First-principles data

Task: estimate the hybrid DFT (HSE06) result for V2CrTe4 (space group C2/m).
Answer: computed energy gap 0.00 eV

Q: What does DFT (LDA) give for Zr2PdSi2 (space group Immm)?
A: The computed energy gap is 0.00 eV.

Task: estimate the hybrid DFT (HSE06) result for Sc6Se5 (space group C2/m).
Answer: computed energy gap 0.00 eV

When YFeO3 (Pnma) is measured, the band gap is 2.58 eV (indirect, n-type).
Task: estimate the hybrid DFT (HSE06) result for yttrium orthoferrite (space group P4mm) (remark: not the ground state).
Answer: computed energy gap 2.47 eV

Task: estimate the hybrid DFT (HSE06) result for Mo3WS12 (space group Cm).
Answer: computed energy gap 1.17 eV

Task: estimate the HISS result for RaRbF6 (space group P3).
Answer: computed energy gap 0.00 eV

Experimentally, BaCrO4 (Pnma) has a band gap of 2.63 eV (powder, UV-visible diffuse reflectance).
Q: What does DD-RSH-CAM give for barium chromate (space group I4_1/a)?
A: The computed energy gap is 5.57 eV.

Q: What does DFT (PBEsol) give for Mo2IrPt5 (space group Amm2) (+1% biaxial strain in the (001) plane)?
A: The computed energy gap is 0.00 eV.

Task: estimate the DFT (PBEsol) result for ordered InP0.6Sb0.4 (space group Imm2).
Answer: computed energy gap 0.00 eV

Task: estimate the DFT (PBEsol) result for InFe7N2 (space group Fm-3m) (under biaxial strain of -0.75% in the (001) plane).
Answer: computed energy gap 0.00 eV

Task: estimate the hybrid DFT (HSE06) result for In4AlAs5 (space group Cm) (-1.5% biaxial strain in the (100) plane).
Answer: computed energy gap 0.90 eV

Q: What does AM05 give for Ti6N6TeS2 (space group P-31m) (with the lattice vectors of Zr6N6TeS2)?
A: The computed energy gap is 0.00 eV.

Q: What does DFT (PBEsol) give for K2LaRuO6 (space group Fm-3m)?
A: The computed energy gap is 0.00 eV.

Q: What does vdW-DF2 give for Al4Nb2Lu (space group I4/mmm) (under biaxial strain of +3% in the (001) plane)?
A: The computed energy gap is 0.00 eV.

Q: What does DFT (PBEsol) give for Ca2GeS4 (space group P2_1/m) (ε_[001] = -1.2%, uniaxial)?
A: The computed energy gap is 1.97 eV.

As measured, Al4SiC4 (P63mc) has a band gap of 2.5 eV (hexagonal wurtzite-type Al4SiC4, phase modulated spectroscopic ellipsometry).
Task: estimate the WC result for Al4SiC4 (space group P63mc).
Answer: computed energy gap 1.03 eV

Task: estimate the PBEsol+DMFT result for CuP2MoSe6 (space group C2).
Answer: computed energy gap 0.80 eV

Task: estimate the LAK result for carbon diselenide (space group Pa-3).
Answer: computed energy gap 2.61 eV

Task: estimate the DFT (r2SCAN) result for Al3PtIr2 (space group P4/mmm) (with the lattice vectors of Co2PtAl3).
Answer: computed energy gap 0.00 eV

Experimentally, unstrained GeSe (Pnma) has a band gap of 1.13 eV (single crystal, room-temperature absorption).
Q: What does PBEsol0 give for α-germanium selenide (under biaxial strain of +1.5% in the (001) plane)?
A: The computed energy gap is 1.99 eV.

In experiments on GaPO4 (P3121), the band gap is 7.1 eV.
Q: What does evGW@r2SCAN give for gallium phosphate (space group P6_222)?
A: The computed energy gap is 8.95 eV.

Q: What does DFT (LDA) give for AlMo4Ti (space group C2/m) (+1.5% [001] uniaxial strain, lateral dimensions fixed)?
A: The computed energy gap is 0.00 eV.

Q: What does DFT (r2SCAN) give for AgLuO2 (space group P6_3/mmc) ([0001], [1-100] shear strain component = +2.25%)?
A: The computed energy gap is 2.53 eV.

Task: estimate the hybrid DFT (HSE06) result for ScCs2I5 (space group P4/mmm) (ε_[001] = +0.75%, uniaxial).
Answer: computed energy gap 3.07 eV